Formula; Space group; Theory; Computed bandgap energy [eV]; experimental value
AgNbF₆ (silver niobium fluoride); P4₂/mcm; HSE06 hybrid DFT; 4.54; -
layered perovskite Ca₃Ti₂O₇; -; r2SCANh; 3.77; band gap = 3.94 eV (single crystal, 300 K, optical absorption)
KBaBiO₄ (potassium barium bismuth oxide); P4/nmm; HSE06 hybrid DFT; 2.37; -
Li₆FeH₈ (lithium iron hydride); Fm3̄m; HSE06 hybrid DFT; 3.11; -
Ba2Ca2P2O; I4/mmm; r2SCAN+rVV10; 0.76; -
Sr₃Al₃N₅ (strontium aluminum nitride); P1̄; HSE06 hybrid DFT; 3.35; -
SrGa₄O₇ (strontium gallium oxide); C2/c; r2SCAN meta-GGA; 3.21; -
SrCd₂As₂ (strontium cadmium arsenide); P3̄m1; DD-RSH-CAM with spin-orbit coupling; 0.90; -
Ba₄Ta₂O₉ (barium tantalum oxide); P6₃/m; HSE06 hybrid DFT; 5.59; -
Li₂AgF₅ (lithium silver fluoride); C2/m; HSE06 hybrid DFT; 1.67; -
SeO3; Ama2; r2SCAN+rVV10; 2.62; -
AgCuGa₂O₄ (silver copper gallium oxide); P6̄m2; HSE06 hybrid DFT; 1.63; -